DFT results

(11-20) AgAuPdSn surface (P3m1), 7.7 Å slab by r2SCAN+D3(BJ)+SOC => vacuum work function 4.41 eV
Pb3CdS2Se2 (R-3m) by DFT-PBEsol => formation enthalpy -0.53 eV/atom
Ni3Si (trinickel silicide) (Pm-3m), gold atom occupying a silicon lattice site, site fraction 1/8 by DFT (r2SCAN) => D(E) averaged from about 0.4 eV below to about 0.4 eV above EF 0.825 states/eV per atom
(110) NiAlGe surface (F-43m), 9.9 Å slab by DFT-PBEsol => theoretical Eg 0.00 eV
CuAgHgSiS4 (I-4) by DFT-PBEsol => cell volume per atom 20.2 Å^3/atom
CsNiAs (P-1) by r2SCAN+rVV10 => theoretical Eg 0.00 eV
SrI2 (strontium iodide) (R-3m) by rVV10 => electron band mass 0.60 mₑ
delafossite silver nickelate (R-3m) by CHGNet 0.3.0 (machine-learned potential) => cell volume per atom 12.1 Å^3/atom; vs experimental value: volume 11.45 Å³/atom (diffraction)
(100) AlZrTaO6 surface (P42nm), 4.7 Å slab by DFT-PBEsol => γ_surf 1.17 J/m2
In2GaAl5N8 (Cm), neutral gallium self-interstitial, pure-element reservoirs, 32-atom supercell by DFT (r2SCAN) => formation energy 7.84 eV
(100) SrAu3Si2 surface (C2/m), 7.3 Å slab by DFT-PBEsol => vacuum work function 3.44 eV
CsO4I (I41/amd) by DFT (r2SCAN) => theoretical Eg 3.25 eV
CrAg8 (I4/mmm) by PET-OMat-S (machine-learned potential) => cell volume per atom 17.7 Å^3/atom
BaRh2GaAs (I4mm), mercury atom occupying a gallium lattice site, site fraction 1/5 by r2SCAN+SOC => D(E) averaged from about 0.4 eV below to about 0.4 eV above EF 0.314 states/eV per atom
Co2AgCu (I4/mmm), neutral cobalt monovacancy, pure-element reservoirs, 36-atom supercell by DFT (r2SCAN) => formation energy 1.12 eV
La2OS2, (010) surface slab, ~8 Å thick, indexed on the ordered crystal's axes, outermost S replaced by Te by HISS => VBM depth below vacuum 4.93 eV